Calculated properties

1. Cs2ZnSnTe4 (C2/c), temperature: 300: Boltzmann equation in PET-MAD, on a structure that the potential relaxed and DFT didn't isotropic average of the lattice thermal conductivity κ_l at 300 K from MLP-based BTE calculations 0.28 W m⁻¹ K⁻¹, MLIP-BTE lattice thermal conductivity κ_L in the best-conducting direction at 300 K 0.33 W m⁻¹ K⁻¹, Boltzmann-transport lattice thermal conductivity κ_l along the poorest-conducting direction at 300 K from a machine-learned force field 0.20 W m⁻¹ K⁻¹, MLIP-based Boltzmann-transport lattice thermal conductivity anisotropy (highest/lowest direction) at 300 K 1.66, average isotopically pure lattice thermal conductivity at 300 K (BTE, machine-learning potential) 0.28 W m⁻¹ K⁻¹, mean relative phonon linewidth at 300 K (BTE, machine-learning potential) 5.40 %
2. ZnScYC2 (I4mm, no. 107), temperature: 300: Boltzmann equation in PET-MAD, on a structure that the potential relaxed and DFT didn't isotropic average of the lattice thermal conductivity κ_l at 300 K from MLP-based BTE calculations 8.73 W m⁻¹ K⁻¹, MLIP-BTE lattice thermal conductivity κ_L in the best-conducting direction at 300 K 9.16 W m⁻¹ K⁻¹, Boltzmann-transport lattice thermal conductivity κ_l along the poorest-conducting direction at 300 K from a machine-learned force field 7.87 W m⁻¹ K⁻¹, MLIP-based Boltzmann-transport lattice thermal conductivity anisotropy (highest/lowest direction) at 300 K 1.16, average isotopically pure lattice thermal conductivity at 300 K (BTE, machine-learning potential) 9.01 W m⁻¹ K⁻¹, mean relative phonon linewidth at 300 K (BTE, machine-learning potential) 1.82 %
3. magnesium molybdate (I4132, no. 214), temperature: 300: Boltzmann equation in PET-MAD, on a structure that the potential relaxed and DFT didn't isotropic average of the lattice thermal conductivity κ_l at 300 K from MLP-based BTE calculations 1.55 W m⁻¹ K⁻¹, MLIP-BTE lattice thermal conductivity κ_L in the best-conducting direction at 300 K 1.55 W m⁻¹ K⁻¹, Boltzmann-transport lattice thermal conductivity κ_l along the poorest-conducting direction at 300 K from a machine-learned force field 1.55 W m⁻¹ K⁻¹, MLIP-based Boltzmann-transport lattice thermal conductivity anisotropy (highest/lowest direction) at 300 K 1.00, average isotopically pure lattice thermal conductivity at 300 K (BTE, machine-learning potential) 1.56 W m⁻¹ K⁻¹, mean relative phonon linewidth at 300 K (BTE, machine-learning potential) 3.84 %
4. Co5TiHf4NaSb4Te2 (P3m1, no. 156), temperature: 300: Boltzmann equation in PET-MAD, on a structure that the potential relaxed and DFT didn't isotropic average of the lattice thermal conductivity κ_l at 300 K from MLP-based BTE calculations 4.48 W m⁻¹ K⁻¹, MLIP-BTE lattice thermal conductivity κ_L in the best-conducting direction at 300 K 6.21 W m⁻¹ K⁻¹, Boltzmann-transport lattice thermal conductivity κ_l along the poorest-conducting direction at 300 K from a machine-learned force field 1.00 W m⁻¹ K⁻¹, MLIP-based Boltzmann-transport lattice thermal conductivity anisotropy (highest/lowest direction) at 300 K 6.20, average isotopically pure lattice thermal conductivity at 300 K (BTE, machine-learning potential) 4.55 W m⁻¹ K⁻¹, mean relative phonon linewidth at 300 K (BTE, machine-learning potential) 0.74 %
5. Ru2Ba7O12 (P21212, no. 18), temperature: 300: Boltzmann equation in PET-MAD, on a structure that the potential relaxed and DFT didn't isotropic average of the lattice thermal conductivity κ_l at 300 K from MLP-based BTE calculations 0.68 W m⁻¹ K⁻¹, MLIP-BTE lattice thermal conductivity κ_L in the best-conducting direction at 300 K 0.76 W m⁻¹ K⁻¹, Boltzmann-transport lattice thermal conductivity κ_l along the poorest-conducting direction at 300 K from a machine-learned force field 0.58 W m⁻¹ K⁻¹, MLIP-based Boltzmann-transport lattice thermal conductivity anisotropy (highest/lowest direction) at 300 K 1.30, average isotopically pure lattice thermal conductivity at 300 K (BTE, machine-learning potential) 0.68 W m⁻¹ K⁻¹, mean relative phonon linewidth at 300 K (BTE, machine-learning potential) 4.48 %
6. BaFe2O4 (P21), temperature: 300: Boltzmann equation in PET-OMat, on a structure that the potential relaxed and DFT didn't isotropic average of the lattice thermal conductivity κ_l at 300 K from MLP-based BTE calculations 1.11 W m⁻¹ K⁻¹, MLIP-BTE lattice thermal conductivity κ_L in the best-conducting direction at 300 K 1.19 W m⁻¹ K⁻¹, Boltzmann-transport lattice thermal conductivity κ_l along the poorest-conducting direction at 300 K from a machine-learned force field 1.06 W m⁻¹ K⁻¹, MLIP-based Boltzmann-transport lattice thermal conductivity anisotropy (highest/lowest direction) at 300 K 1.12, average isotopically pure lattice thermal conductivity at 300 K (BTE, machine-learning potential) 1.11 W m⁻¹ K⁻¹, mean relative phonon linewidth at 300 K (BTE, machine-learning potential) 4.59 %
7. Cu2Sr6O9 (P4/mnc, no. 128), temperature: 300: Boltzmann equation in PET-MAD, on a structure that the potential relaxed and DFT didn't isotropic average of the lattice thermal conductivity κ_l at 300 K from MLP-based BTE calculations 1.11 W m⁻¹ K⁻¹, MLIP-BTE lattice thermal conductivity κ_L in the best-conducting direction at 300 K 1.13 W m⁻¹ K⁻¹, Boltzmann-transport lattice thermal conductivity κ_l along the poorest-conducting direction at 300 K from a machine-learned force field 1.07 W m⁻¹ K⁻¹, MLIP-based Boltzmann-transport lattice thermal conductivity anisotropy (highest/lowest direction) at 300 K 1.06, average isotopically pure lattice thermal conductivity at 300 K (BTE, machine-learning potential) 1.12 W m⁻¹ K⁻¹, mean relative phonon linewidth at 300 K (BTE, machine-learning potential) 5.70 %
8. Ga2AuCuTe4 (I-4, no. 82), temperature: 300: Boltzmann equation in PET-MAD, on a structure that the potential relaxed and DFT didn't isotropic average of the lattice thermal conductivity κ_l at 300 K from MLP-based BTE calculations 0.67 W m⁻¹ K⁻¹, MLIP-BTE lattice thermal conductivity κ_L in the best-conducting direction at 300 K 0.71 W m⁻¹ K⁻¹, Boltzmann-transport lattice thermal conductivity κ_l along the poorest-conducting direction at 300 K from a machine-learned force field 0.60 W m⁻¹ K⁻¹, MLIP-based Boltzmann-transport lattice thermal conductivity anisotropy (highest/lowest direction) at 300 K 1.17, average isotopically pure lattice thermal conductivity at 300 K (BTE, machine-learning potential) 0.68 W m⁻¹ K⁻¹, mean relative phonon linewidth at 300 K (BTE, machine-learning potential) 6.94 %
9. Mg2SeS (R-3m), temperature: 300: Boltzmann equation in PET-MAD, on a structure that the potential relaxed and DFT didn't isotropic average of the lattice thermal conductivity κ_l at 300 K from MLP-based BTE calculations 5.15 W m⁻¹ K⁻¹, MLIP-BTE lattice thermal conductivity κ_L in the best-conducting direction at 300 K 5.19 W m⁻¹ K⁻¹, Boltzmann-transport lattice thermal conductivity κ_l along the poorest-conducting direction at 300 K from a machine-learned force field 5.14 W m⁻¹ K⁻¹, MLIP-based Boltzmann-transport lattice thermal conductivity anisotropy (highest/lowest direction) at 300 K 1.01, average isotopically pure lattice thermal conductivity at 300 K (BTE, machine-learning potential) 5.29 W m⁻¹ K⁻¹, mean relative phonon linewidth at 300 K (BTE, machine-learning potential) 2.33 %
10. silica (R-3c, no. 167), temperature: 300: Boltzmann equation in PET-MAD, on a structure that the potential relaxed and DFT didn't isotropic average of the lattice thermal conductivity κ_l at 300 K from MLP-based BTE calculations 19.00 W m⁻¹ K⁻¹, MLIP-BTE lattice thermal conductivity κ_L in the best-conducting direction at 300 K 21.31 W m⁻¹ K⁻¹, Boltzmann-transport lattice thermal conductivity κ_l along the poorest-conducting direction at 300 K from a machine-learned force field 17.85 W m⁻¹ K⁻¹, MLIP-based Boltzmann-transport lattice thermal conductivity anisotropy (highest/lowest direction) at 300 K 1.19, average isotopically pure lattice thermal conductivity at 300 K (BTE, machine-learning potential) 19.05 W m⁻¹ K⁻¹, mean relative phonon linewidth at 300 K (BTE, machine-learning potential) 0.70 % [observed: SiO2 (amorphous, fused silica): thermal conductivity 1.4 W/(m K) (bulk)]
11. Sn4In7Mg4Y3N18 (P3, no. 143), temperature: 300, grain: 50: Boltzmann equation in PET-MAD, on a structure that the potential relaxed and DFT didn't isotropic average of the lattice thermal conductivity κ_l at 300 K from MLP-based BTE calculations 16.95 W m⁻¹ K⁻¹, MLIP-BTE lattice thermal conductivity κ_L in the best-conducting direction at 300 K 17.09 W m⁻¹ K⁻¹, Boltzmann-transport lattice thermal conductivity κ_l along the poorest-conducting direction at 300 K from a machine-learned force field 16.88 W m⁻¹ K⁻¹, MLIP-based Boltzmann-transport lattice thermal conductivity anisotropy (highest/lowest direction) at 300 K 1.01, average isotopically pure lattice thermal conductivity at 300 K (BTE, machine-learning potential) 17.27 W m⁻¹ K⁻¹, mean relative phonon linewidth at 300 K (BTE, machine-learning potential) 0.60 %
12. HfBaSe3 (Pnma, no. 62), temperature: 300: Boltzmann equation in PET-MAD, on a structure that the potential relaxed and DFT didn't isotropic average of the lattice thermal conductivity κ_l at 300 K from MLP-based BTE calculations 1.77 W m⁻¹ K⁻¹, MLIP-BTE lattice thermal conductivity κ_L in the best-conducting direction at 300 K 2.80 W m⁻¹ K⁻¹, Boltzmann-transport lattice thermal conductivity κ_l along the poorest-conducting direction at 300 K from a machine-learned force field 1.19 W m⁻¹ K⁻¹, MLIP-based Boltzmann-transport lattice thermal conductivity anisotropy (highest/lowest direction) at 300 K 2.35, average isotopically pure lattice thermal conductivity at 300 K (BTE, machine-learning potential) 1.79 W m⁻¹ K⁻¹, mean relative phonon linewidth at 300 K (BTE, machine-learning potential) 1.88 %
13. zinc tin antimonide (R32, no. 155), temperature: 300: Boltzmann equation in PET-MAD, on a structure that the potential relaxed and DFT didn't isotropic average of the lattice thermal conductivity κ_l at 300 K from MLP-based BTE calculations 1.74 W m⁻¹ K⁻¹, MLIP-BTE lattice thermal conductivity κ_L in the best-conducting direction at 300 K 1.99 W m⁻¹ K⁻¹, Boltzmann-transport lattice thermal conductivity κ_l along the poorest-conducting direction at 300 K from a machine-learned force field 1.62 W m⁻¹ K⁻¹, MLIP-based Boltzmann-transport lattice thermal conductivity anisotropy (highest/lowest direction) at 300 K 1.23, average isotopically pure lattice thermal conductivity at 300 K (BTE, machine-learning potential) 1.75 W m⁻¹ K⁻¹, mean relative phonon linewidth at 300 K (BTE, machine-learning potential) 2.22 % [observed: ZnSnSb2 (I-42d): thermal conductivity 4.1 W/(m K) (polycrystal, 85% dense, 295 K, less the electrons' part, laser flash)]
14. SnBeN2 (I-42d, no. 122), temperature: 300: Boltzmann equation in PET-MAD, on a structure that the potential relaxed and DFT didn't isotropic average of the lattice thermal conductivity κ_l at 300 K from MLP-based BTE calculations 24.41 W m⁻¹ K⁻¹, MLIP-BTE lattice thermal conductivity κ_L in the best-conducting direction at 300 K 25.32 W m⁻¹ K⁻¹, Boltzmann-transport lattice thermal conductivity κ_l along the poorest-conducting direction at 300 K from a machine-learned force field 22.59 W m⁻¹ K⁻¹, MLIP-based Boltzmann-transport lattice thermal conductivity anisotropy (highest/lowest direction) at 300 K 1.12, average isotopically pure lattice thermal conductivity at 300 K (BTE, machine-learning potential) 27.01 W m⁻¹ K⁻¹, mean relative phonon linewidth at 300 K (BTE, machine-learning potential) 0.49 %
15. Pt2ScLuSb2 (I-42d, no. 122), temperature: 300, grain: 50: Boltzmann equation in PET-MAD, on a structure that the potential relaxed and DFT didn't isotropic average of the lattice thermal conductivity κ_l at 300 K from MLP-based BTE calculations 6.89 W m⁻¹ K⁻¹, MLIP-BTE lattice thermal conductivity κ_L in the best-conducting direction at 300 K 6.92 W m⁻¹ K⁻¹, Boltzmann-transport lattice thermal conductivity κ_l along the poorest-conducting direction at 300 K from a machine-learned force field 6.83 W m⁻¹ K⁻¹, MLIP-based Boltzmann-transport lattice thermal conductivity anisotropy (highest/lowest direction) at 300 K 1.01, average isotopically pure lattice thermal conductivity at 300 K (BTE, machine-learning potential) 6.91 W m⁻¹ K⁻¹, mean relative phonon linewidth at 300 K (BTE, machine-learning potential) 0.75 %
16. PtPdS2 (Pmmm, no. 47), temperature: 300: Boltzmann equation in PET-MAD, on a structure that the potential relaxed and DFT didn't isotropic average of the lattice thermal conductivity κ_l at 300 K from MLP-based BTE calculations 42.81 W m⁻¹ K⁻¹, MLIP-BTE lattice thermal conductivity κ_L in the best-conducting direction at 300 K 54.23 W m⁻¹ K⁻¹, Boltzmann-transport lattice thermal conductivity κ_l along the poorest-conducting direction at 300 K from a machine-learned force field 35.28 W m⁻¹ K⁻¹, MLIP-based Boltzmann-transport lattice thermal conductivity anisotropy (highest/lowest direction) at 300 K 1.54, average isotopically pure lattice thermal conductivity at 300 K (BTE, machine-learning potential) 45.51 W m⁻¹ K⁻¹, mean relative phonon linewidth at 300 K (BTE, machine-learning potential) 0.32 %
17. Na2MgNbS2F3 (P-6m2), temperature: 300: Boltzmann equation in PET-MAD, on a structure that the potential relaxed and DFT didn't isotropic average of the lattice thermal conductivity κ_l at 300 K from MLP-based BTE calculations 6.09 W m⁻¹ K⁻¹, MLIP-BTE lattice thermal conductivity κ_L in the best-conducting direction at 300 K 7.73 W m⁻¹ K⁻¹, Boltzmann-transport lattice thermal conductivity κ_l along the poorest-conducting direction at 300 K from a machine-learned force field 2.81 W m⁻¹ K⁻¹, MLIP-based Boltzmann-transport lattice thermal conductivity anisotropy (highest/lowest direction) at 300 K 2.75, average isotopically pure lattice thermal conductivity at 300 K (BTE, machine-learning potential) 6.11 W m⁻¹ K⁻¹, mean relative phonon linewidth at 300 K (BTE, machine-learning potential) 2.16 %
18. CsGaTe2 (C2/c), temperature: 300: Boltzmann equation in PET-MAD, on a structure that the potential relaxed and DFT didn't isotropic average of the lattice thermal conductivity κ_l at 300 K from MLP-based BTE calculations 0.41 W m⁻¹ K⁻¹, MLIP-BTE lattice thermal conductivity κ_L in the best-conducting direction at 300 K 0.50 W m⁻¹ K⁻¹, Boltzmann-transport lattice thermal conductivity κ_l along the poorest-conducting direction at 300 K from a machine-learned force field 0.23 W m⁻¹ K⁻¹, MLIP-based Boltzmann-transport lattice thermal conductivity anisotropy (highest/lowest direction) at 300 K 2.19, average isotopically pure lattice thermal conductivity at 300 K (BTE, machine-learning potential) 0.41 W m⁻¹ K⁻¹, mean relative phonon linewidth at 300 K (BTE, machine-learning potential) 3.55 %
19. MgNd2BaO5 (Immm, no. 71), temperature: 300: Boltzmann equation in PET-OMat, on a structure that the potential relaxed and DFT didn't isotropic average of the lattice thermal conductivity κ_l at 300 K from MLP-based BTE calculations 2.40 W m⁻¹ K⁻¹, MLIP-BTE lattice thermal conductivity κ_L in the best-conducting direction at 300 K 3.25 W m⁻¹ K⁻¹, Boltzmann-transport lattice thermal conductivity κ_l along the poorest-conducting direction at 300 K from a machine-learned force field 1.72 W m⁻¹ K⁻¹, MLIP-based Boltzmann-transport lattice thermal conductivity anisotropy (highest/lowest direction) at 300 K 1.89, average isotopically pure lattice thermal conductivity at 300 K (BTE, machine-learning potential) 2.41 W m⁻¹ K⁻¹, mean relative phonon linewidth at 300 K (BTE, machine-learning potential) 5.69 %
20. Y2Pt2O7 (Fd-3m), temperature: 300: Boltzmann equation in PET-MAD, on a structure that the potential relaxed and DFT didn't isotropic average of the lattice thermal conductivity κ_l at 300 K from MLP-based BTE calculations 21.22 W m⁻¹ K⁻¹, MLIP-BTE lattice thermal conductivity κ_L in the best-conducting direction at 300 K 21.22 W m⁻¹ K⁻¹, Boltzmann-transport lattice thermal conductivity κ_l along the poorest-conducting direction at 300 K from a machine-learned force field 21.22 W m⁻¹ K⁻¹, MLIP-based Boltzmann-transport lattice thermal conductivity anisotropy (highest/lowest direction) at 300 K 1.00, average isotopically pure lattice thermal conductivity at 300 K (BTE, machine-learning potential) 21.26 W m⁻¹ K⁻¹, mean relative phonon linewidth at 300 K (BTE, machine-learning potential) 1.14 %
21. Al3GaN4 (P-43m, no. 215), temperature: 300, grain: 20: Boltzmann equation in PET-MAD, on a structure that the potential relaxed and DFT didn't isotropic average of the lattice thermal conductivity κ_l at 300 K from MLP-based BTE calculations 119.24 W m⁻¹ K⁻¹, MLIP-BTE lattice thermal conductivity κ_L in the best-conducting direction at 300 K 119.24 W m⁻¹ K⁻¹, Boltzmann-transport lattice thermal conductivity κ_l along the poorest-conducting direction at 300 K from a machine-learned force field 119.24 W m⁻¹ K⁻¹, MLIP-based Boltzmann-transport lattice thermal conductivity anisotropy (highest/lowest direction) at 300 K 1.00, average isotopically pure lattice thermal conductivity at 300 K (BTE, machine-learning potential) 124.90 W m⁻¹ K⁻¹, mean relative phonon linewidth at 300 K (BTE, machine-learning potential) 0.25 %
22. Ba4Bi2Te (I-42d), temperature: 300: Boltzmann equation in PET-MAD, on a structure that the potential relaxed and DFT didn't isotropic average of the lattice thermal conductivity κ_l at 300 K from MLP-based BTE calculations 1.05 W m⁻¹ K⁻¹, MLIP-BTE lattice thermal conductivity κ_L in the best-conducting direction at 300 K 1.06 W m⁻¹ K⁻¹, Boltzmann-transport lattice thermal conductivity κ_l along the poorest-conducting direction at 300 K from a machine-learned force field 1.05 W m⁻¹ K⁻¹, MLIP-based Boltzmann-transport lattice thermal conductivity anisotropy (highest/lowest direction) at 300 K 1.01, average isotopically pure lattice thermal conductivity at 300 K (BTE, machine-learning potential) 1.06 W m⁻¹ K⁻¹, mean relative phonon linewidth at 300 K (BTE, machine-learning potential) 1.42 %
23. GaAlVO4F (C2/m), temperature: 300: Boltzmann equation in PET-OMat, on a structure that the potential relaxed and DFT didn't isotropic average of the lattice thermal conductivity κ_l at 300 K from MLP-based BTE calculations 9.78 W m⁻¹ K⁻¹, MLIP-BTE lattice thermal conductivity κ_L in the best-conducting direction at 300 K 18.75 W m⁻¹ K⁻¹, Boltzmann-transport lattice thermal conductivity κ_l along the poorest-conducting direction at 300 K from a machine-learned force field 3.40 W m⁻¹ K⁻¹, MLIP-based Boltzmann-transport lattice thermal conductivity anisotropy (highest/lowest direction) at 300 K 5.52, average isotopically pure lattice thermal conductivity at 300 K (BTE, machine-learning potential) 9.83 W m⁻¹ K⁻¹, mean relative phonon linewidth at 300 K (BTE, machine-learning potential) 1.51 %
24. V4KO10F (Cmc21, no. 36), temperature: 300: Boltzmann equation in PET-MAD, on a structure that the potential relaxed and DFT didn't isotropic average of the lattice thermal conductivity κ_l at 300 K from MLP-based BTE calculations 1.42 W m⁻¹ K⁻¹, MLIP-BTE lattice thermal conductivity κ_L in the best-conducting direction at 300 K 1.72 W m⁻¹ K⁻¹, Boltzmann-transport lattice thermal conductivity κ_l along the poorest-conducting direction at 300 K from a machine-learned force field 0.83 W m⁻¹ K⁻¹, MLIP-based Boltzmann-transport lattice thermal conductivity anisotropy (highest/lowest direction) at 300 K 2.08, average isotopically pure lattice thermal conductivity at 300 K (BTE, machine-learning potential) 1.42 W m⁻¹ K⁻¹, mean relative phonon linewidth at 300 K (BTE, machine-learning potential) 5.00 %
25. zinc gallate (Fd-3m, no. 227), temperature: 300: Boltzmann equation in PET-MAD, on a structure that the potential relaxed and DFT didn't isotropic average of the lattice thermal conductivity κ_l at 300 K from MLP-based BTE calculations 21.17 W m⁻¹ K⁻¹, MLIP-BTE lattice thermal conductivity κ_L in the best-conducting direction at 300 K 21.17 W m⁻¹ K⁻¹, Boltzmann-transport lattice thermal conductivity κ_l along the poorest-conducting direction at 300 K from a machine-learned force field 21.17 W m⁻¹ K⁻¹, MLIP-based Boltzmann-transport lattice thermal conductivity anisotropy (highest/lowest direction) at 300 K 1.00, average isotopically pure lattice thermal conductivity at 300 K (BTE, machine-learning potential) 21.53 W m⁻¹ K⁻¹, mean relative phonon linewidth at 300 K (BTE, machine-learning potential) 1.61 % [observed: thermal conductivity 22.1 W/(m K) (spinel, single crystal, 298 K)]
26. MgGeTeO6 (P42nm, no. 102), temperature: 300: Boltzmann equation in PET-MAD, on a structure that the potential relaxed and DFT didn't isotropic average of the lattice thermal conductivity κ_l at 300 K from MLP-based BTE calculations 23.50 W m⁻¹ K⁻¹, MLIP-BTE lattice thermal conductivity κ_L in the best-conducting direction at 300 K 26.31 W m⁻¹ K⁻¹, Boltzmann-transport lattice thermal conductivity κ_l along the poorest-conducting direction at 300 K from a machine-learned force field 22.10 W m⁻¹ K⁻¹, MLIP-based Boltzmann-transport lattice thermal conductivity anisotropy (highest/lowest direction) at 300 K 1.19, average isotopically pure lattice thermal conductivity at 300 K (BTE, machine-learning potential) 24.25 W m⁻¹ K⁻¹, mean relative phonon linewidth at 300 K (BTE, machine-learning potential) 0.84 %
27. LaMg2VN4 (P3121), temperature: 300: Boltzmann equation in PET-MAD, on a structure that the potential relaxed and DFT didn't isotropic average of the lattice thermal conductivity κ_l at 300 K from MLP-based BTE calculations 2.33 W m⁻¹ K⁻¹, MLIP-BTE lattice thermal conductivity κ_L in the best-conducting direction at 300 K 2.47 W m⁻¹ K⁻¹, Boltzmann-transport lattice thermal conductivity κ_l along the poorest-conducting direction at 300 K from a machine-learned force field 2.26 W m⁻¹ K⁻¹, MLIP-based Boltzmann-transport lattice thermal conductivity anisotropy (highest/lowest direction) at 300 K 1.09, average isotopically pure lattice thermal conductivity at 300 K (BTE, machine-learning potential) 2.37 W m⁻¹ K⁻¹, mean relative phonon linewidth at 300 K (BTE, machine-learning potential) 2.41 %
28. TaCuO3 (C2/m, no. 12), temperature: 300: Boltzmann equation in PET-MAD, on a structure that the potential relaxed and DFT didn't isotropic average of the lattice thermal conductivity κ_l at 300 K from MLP-based BTE calculations 2.62 W m⁻¹ K⁻¹, MLIP-BTE lattice thermal conductivity κ_L in the best-conducting direction at 300 K 4.17 W m⁻¹ K⁻¹, Boltzmann-transport lattice thermal conductivity κ_l along the poorest-conducting direction at 300 K from a machine-learned force field 1.38 W m⁻¹ K⁻¹, MLIP-based Boltzmann-transport lattice thermal conductivity anisotropy (highest/lowest direction) at 300 K 3.02, average isotopically pure lattice thermal conductivity at 300 K (BTE, machine-learning potential) 2.63 W m⁻¹ K⁻¹, mean relative phonon linewidth at 300 K (BTE, machine-learning potential) 3.00 %
29. Hf2TlP3O12 (R-3c, no. 167), temperature: 300: Boltzmann equation in PET-MAD, on a structure that the potential relaxed and DFT didn't isotropic average of the lattice thermal conductivity κ_l at 300 K from MLP-based BTE calculations 0.98 W m⁻¹ K⁻¹, MLIP-BTE lattice thermal conductivity κ_L in the best-conducting direction at 300 K 1.02 W m⁻¹ K⁻¹, Boltzmann-transport lattice thermal conductivity κ_l along the poorest-conducting direction at 300 K from a machine-learned force field 0.96 W m⁻¹ K⁻¹, MLIP-based Boltzmann-transport lattice thermal conductivity anisotropy (highest/lowest direction) at 300 K 1.06, average isotopically pure lattice thermal conductivity at 300 K (BTE, machine-learning potential) 0.98 W m⁻¹ K⁻¹, mean relative phonon linewidth at 300 K (BTE, machine-learning potential) 7.08 %
30. Al2Mg4CN6 (R-3m, no. 166), temperature: 300: Boltzmann equation in PET-MAD, on a structure that the potential relaxed and DFT didn't isotropic average of the lattice thermal conductivity κ_l at 300 K from MLP-based BTE calculations 7.96 W m⁻¹ K⁻¹, MLIP-BTE lattice thermal conductivity κ_L in the best-conducting direction at 300 K 9.33 W m⁻¹ K⁻¹, Boltzmann-transport lattice thermal conductivity κ_l along the poorest-conducting direction at 300 K from a machine-learned force field 5.20 W m⁻¹ K⁻¹, MLIP-based Boltzmann-transport lattice thermal conductivity anisotropy (highest/lowest direction) at 300 K 1.79, average isotopically pure lattice thermal conductivity at 300 K (BTE, machine-learning potential) 8.09 W m⁻¹ K⁻¹, mean relative phonon linewidth at 300 K (BTE, machine-learning potential) 1.89 %
31. AlFeBeO4 (Pnma, no. 62), temperature: 300: Boltzmann equation in PET-OMat, on a structure that the potential relaxed and DFT didn't isotropic average of the lattice thermal conductivity κ_l at 300 K from MLP-based BTE calculations 16.16 W m⁻¹ K⁻¹, MLIP-BTE lattice thermal conductivity κ_L in the best-conducting direction at 300 K 18.73 W m⁻¹ K⁻¹, Boltzmann-transport lattice thermal conductivity κ_l along the poorest-conducting direction at 300 K from a machine-learned force field 11.83 W m⁻¹ K⁻¹, MLIP-based Boltzmann-transport lattice thermal conductivity anisotropy (highest/lowest direction) at 300 K 1.58, average isotopically pure lattice thermal conductivity at 300 K (BTE, machine-learning potential) 16.21 W m⁻¹ K⁻¹, mean relative phonon linewidth at 300 K (BTE, machine-learning potential) 0.92 %
32. PtFeSb2Te2 (P21, no. 4), temperature: 300: Boltzmann equation in PET-MAD, on a structure that the potential relaxed and DFT didn't isotropic average of the lattice thermal conductivity κ_l at 300 K from MLP-based BTE calculations 10.40 W m⁻¹ K⁻¹, MLIP-BTE lattice thermal conductivity κ_L in the best-conducting direction at 300 K 10.61 W m⁻¹ K⁻¹, Boltzmann-transport lattice thermal conductivity κ_l along the poorest-conducting direction at 300 K from a machine-learned force field 10.10 W m⁻¹ K⁻¹, MLIP-based Boltzmann-transport lattice thermal conductivity anisotropy (highest/lowest direction) at 300 K 1.05, average isotopically pure lattice thermal conductivity at 300 K (BTE, machine-learning potential) 10.59 W m⁻¹ K⁻¹, mean relative phonon linewidth at 300 K (BTE, machine-learning potential) 0.50 %